DFT results

| Compound | Space group | Case | Functional | V/N [Å³ per atom] | expt. |
|---|---|---|---|---|---|
| ErVC2 | R-3m, #166 | - | r²SCAN | 11.5 | - |
| SnGe2Te3 | P-3m1, #164 | - | PBE | 28.8 | - |
| kieserite-type H2NiSeO5 | - | - | PBE | 10.8 | - |
| BaMg2Bi2 | P-3m1, #164 | +3% (0001) biaxial strain | PET-OMAD-S+D3(BJ) (machine-learned potential) | 32.8 | unstrained BaMg2Bi2 (P-3m1): volume 33.63 Å³/atom (diffraction) |
| CsWN2F | P4/mmm, #123 | - | PET-MAD-S 1.6 (machine-learned potential) | 14.4 | - |
| ordered HgTe0.75Se0.25 | P-43m, #215 | - | r²SCAN | 34.1 | - |
| Na2H2OTe | Pm, #6 | - | MACE-MPA-0 (machine-learned potential) | 18.7 | - |
| ordered CsSnCl1.5Br1.5 | Pmmm, #47 | - | PBE | 38.1 | - |
| InF3 | R-3c, #167 | - | PET-OMat-S (machine-learned potential) | 16.2 | volume 15.19 Å³/atom (diffraction) |
| SnTiSe4 | P-3m1, #164 | - | PBE+D3(BJ) | 22.5 | - |
| Ga2SeTe2 | C2/m, #12 | - | LDA | 25.8 | - |
| Sb2S | Cmce, #64 | - | PBEsol | 24.6 | - |
| Ga3Sb2P5 | R3m | - | PET-OMAD-S (machine-learned potential) | 21.4 | - |
| rhombohedral BiAlO3 | - | - | PBEsol | 11.1 | - |
| Cd2Bi2Te5 | P-3m1, #164 | - | rev-vdW-DF2 | 33.8 | - |
| Au2ClI | P3m1 | - | PBEsol | 28.9 | - |
| ordered Hf0.5Ti0.5O2 | I-4m2, #119 | +1% axial strain in the [001] direction | MACE-MPA-0 (machine-learned potential) | 13.1 | - |
| RbRu2Ge2 | Fddd, #70 | -1% (100) biaxial strain | PBE | 22.1 | - |
| Nb2TiVSe8 | C2/m, #12 | -0.75% (001) biaxial strain | PBEsol | 20.2 | - |
| Ba2Sr2MoRuO8 | Amm2, #38 | +1% (001) biaxial strain | PBE | 15.1 | - |
| TiMoB3 | Cmcm, #63 | - | PBEsol | 9.2 | - |
| ordered GeS0.5Te0.5 | Cm, #8 | +1% (001) biaxial strain | PBE | 25.4 | - |
| AlNbRu6 | P4/mmm | +1.2% biaxial strain in the (001) plane | r²SCAN | 14.3 | - |
| zinc blende FeN | - | -1.6% axial strain in the [110] direction | optB88-vdW | 9.4 | unstrained FeN (F-43m): volume 9.99 Å³/atom (diffraction) |